First-principles data

Within r²SCAN, In3VNi2Se6 [P-62m, No. 189] is found to have a density of states within about 0.4 eV of the Fermi level of 0.708 states/eV per atom and a highest zone-centre vibration of the computed cell of 305.1 cm⁻¹.

MnPd2Pb [Fm-3m, No. 225] (-1.2% biaxial strain in the (001) plane) was studied in LAK, where its density of states within about 0.2 eV of the Fermi level equals 0.421 states/eV per atom, its mean Fermi velocity equals 7.282 10⁵ m/s, its spin polarisation near the Fermi level equals -8.01 %, its largest spin moment on one atom equals 4.320 μB, its energy relative to the unstrained cell equals -0.464 meV/atom and its mean in-plane stress, positive in tension equals -0.163 GPa.

Zn3Al [R-3m, No. 166] was studied in HSE06 (remark: without LO-TO splitting), where its highest zone-center phonon equals 253 cm⁻¹.

Within TM, NbPt [P4/mmm, No. 123] is found to have a volume of 15.9 Å³ per atom.

PdAuAgIn [Pmmm, No. 47] was studied in r²SCAN, where its formation energy equals -0.30 eV per atom.

Within MACE-MPA-0+D3(BJ) (machine-learned potential), SnHgZn3S3Te2 [Cm, No. 8] is found to have a volume of 25.6 Å³ per atom.

Pt2Al [Cmc21] was studied in GGA-PBEsol, where its formation energy equals -0.67 eV per atom. Measurements on Pt2Al (Pmma) find a formation enthalpy of -264 kJ/mol (quoted from the de Boer 1988 and Pretorius 1991 compilations).

Hf2ZrTi3Al6 [C2/m, No. 12] was studied in LDA, where its density of states within about 0.4 eV of the Fermi level equals 0.831 states/eV per atom.

TaTiC2 [P-6m2] was studied in WC, where its volume equals 10.8 Å³ per atom.

Within EAM (force field), TaW4 [R-3m, No. 166] (+2% biaxial strain in the (11-20) plane, other dimensions held) is found to have a lowest optical phonon at the zone centre (negative if imaginary) of 130.1 cm⁻¹.

SrGeAs2O8 [C2/m, No. 12] was studied in vdW-DF-cx, where its volume equals 13.2 Å³ per atom.

Within r²SCAN+D3(BJ)-ATM, BaSr3AsBiO [I4mm, No. 107] is found to have an electron effective mass of 0.24 electron masses.